Computed values

## Ge5 Pb1 (P2_1/m)
PET-OMat-S (machine-learned potential) results
average volume per atom: 27 A^3/atom

## Ta4MnP (P4/mcc)
MS0 results
remark: doubtful: it includes the strain energy of another functional's geometry
E_f: -0.3 eV per atom

## ordered Ba0.5Sr0.5NiZnSi2 (C222)
r²SCAN+rVV10 results
E_f: -0.4 eV per atom

## CaFe2Ni3 (P6/mmm)
SevenNet-0 (machine-learned potential) results
E_f: 0.0 eV per atom

## H1 I1 Se1 Zr1, ultrathin sheet
DFT (LDA) results
remark: doubtful
electron affinity: 2.8 eV

## Al2 Ni1 (Fm-3m)
SCAN+rVV10 results
average volume per atom: 15 A^3/atom

## Nb6TlIn (P-4m2), 2 + 2 superlattice
SG4 results
E_f: 0.1 eV per atom

## BaGe2 (P-3m1)
DFT-HSE06 results
calculated electronic band gap: 0.0 eV
lab value: BaGe2 (orthorhombic, Pnma): band gap 1.0 eV

## Cu2Ni2InSb (Imm2), 1 + 1 superlattice
MACE-MPA-0 (machine-learned potential) results
average volume per atom: 15 A^3/atom

## CuSF (C2/m)
SCAN+rVV10 results
remark: doubtful: it includes the strain energy of another functional's geometry
E_f: -0.8 eV per atom

## Fe1 Ru1 Si4 (Pmma), superlattice period 2 + 2
DFT-r2SCAN results
electronic density of states near the Fermi level (within about 0.4 eV): 0.340 states/eV per atom

## RuIrNi4Al2C (P4/mmm), 2 + 2 superlattice
DFT-r2SCAN results
electronic density of states near the Fermi level (within about 0.4 eV): 0.609 states/eV per atom

## Ta2Rh2CuAu (P4mm), 1 + 1 superlattice
PET-OMAD-S (machine-learned potential) results
average volume per atom: 15 A^3/atom

## Ba1 Bi1 H1 Zn1 (P3m1)
PET-OMAD-S+D3(BJ) (machine-learned potential) results
E_f: -0.6 eV per atom

## ordered CdS0.5Se0.25Te0.25 (I-4)
DFT-HSE06 results
calculated electronic band gap: 1.7 eV

## Nb4Se3S3 (P-1), 2 + 2 superlattice
DFT-HSE06 results
calculated electronic band gap: 0.0 eV

## CrW3 (Immm)
rSCAN results
electronic density of states near the Fermi level (within about 0.4 eV): 0.521 states/eV per atom

## ordered Al0.5Ga0.5N (P-4m2), superlattice period 3 + 3
PET-OMat-S (machine-learned potential) results
average volume per atom: 11 A^3/atom

## FeSi2 (P4/mmm)
DFT-r2SCAN results
reflectance R at λ = 589 nm: 46.16 %
589 nm refractive index: 4.026
extinction coefficient at 589 nm: 2.157
193 nm refractive index: 2.421
extinction coefficient at 193 nm: 3.164
lab value: FeSi2 (Cmce): refractive index 3.991

## B2 Rh2 Sr1 (Fddd)
DFT-r2SCAN results
ρ: 6.923 g/cc
average nearest-neighbor distance: 2.298 Å
unit cell dimension a: 6.039 Å
lattice constant b: 9.405 Å
c lattice constant: 10.64 Å
average distance from Rh to its 4 nearest neighbors: 2.119 Å
lab value: a = 5.989 Å (axes reordered to a<b<c, on the paper's own axes)

## Cr1 N1 V1 (P31m), superlattice period 1 + 1
DFT (LDA) results
E_f: -1.0 eV per atom

## Co2 Pt1 Ti1 (P4/mmm)
DFT-HSE06 results
remark: doubtful
net magnetization: 0.5 μB/atom

## Zn2C (Fm-3m)
PBEsol+D3 results
longitudinal acoustic velocity (polycrystalline average): 5.662 km/s
transverse wave speed c_T in a polycrystalline solid: 3.157 km/s
elastic Debye temperature θ_D: 469.1 K

## C54 TiSi2 (Fddd)
DFT-HSE06 results
calculated electronic band gap: 0.0 eV
lab value: band gap 0 eV (a metal, no gap)

## As1 Ga1 Si1 Te1, ultrathin sheet
r²SCAN+D3(BJ) results
E_f: -0.1 eV per atom

## Ir4 Pd1 V1 (C2/m)
DFT (LDA) results
remark: doubtful: it includes the strain energy of another functional's geometry
E_f: -0.2 eV per atom

## ordered Zr0.5Ti0.5SeHBr (R3m), superlattice period 1 + 1
r²SCAN+rVV10 results
remark: doubtful: it includes the strain energy of another functional's geometry
E_f: -1.2 eV per atom

## perovskite-type RbNbO3 (Amm2)
DFT-HSE06 results
calculated electronic band gap: 4.0 eV

## Br3 Cs1 Mn1 (P6_3/mmc)
DFT (LDA) results
remark: not the ground state
average volume per atom: 30 A^3/atom
lab value: volume 32.76 Å³/atom (diffraction)

## Pb1 Se2 Zn1, ultrathin sheet, 2L, θ = 180°, Se-over-hollow registry
DFT-PBEsol results
calculated electronic band gap: 0.0 eV

## Nb1 Te2 (P-6m2)
PBEsol+DMFT results
calculated electronic band gap: 0.0 eV
lab value: Nb1 Te2 (C2/m): band gap 0 eV (a metal, no gap)

## Hf1 Ir1 Si1 (Pnma)
DFT-HSE06 results
average volume per atom: 16 A^3/atom